Simulation summary

formula; space group; method; result; experiment
orthorhombic BeRbP; Pnma, no. 62; HSE06; calculated least direct gap 2.85 eV; -
InO(OH); Pmn21; HSE06; "calculated least direct gap 3.55 eV; density 6.12 g/cm³; energy above competing phases 6 meV/atom"; optical gap = 3.7 eV (at an unstated temperature, by diffuse reflectance, on a powder), density = 6.25 g/cm³ (X-ray density)
tetragonal AlYbLaO₄; I4mm, no. 107; HSE06; calculated least direct gap 0.99 eV; -
monoclinic Mn₂BaN₂; P2₁/c, no. 14; r²SCAN; calculated least direct gap 0.50 eV; -
trigonal ScCo₂KS₄; P3̄m1, no. 164; r2SCAN+rVV10; calculated least direct gap 0.97 eV; -
chalcopyrite-type zinc tin antimonide; -; HSE06; calculated least direct gap 0.49 eV; band gap = 0.4 eV
ThHfO4; P-4m2; HSE06; "calculated least direct gap 4.97 eV; density 10.39 g/cm³; energy above competing phases 153 meV/atom"; -
orthorhombic NaK₅S₃; Amm2, no. 38; HSEsol; "calculated least direct gap 3.17 eV; density 2.10 g/cm³; energy above competing phases 27 meV/atom"; -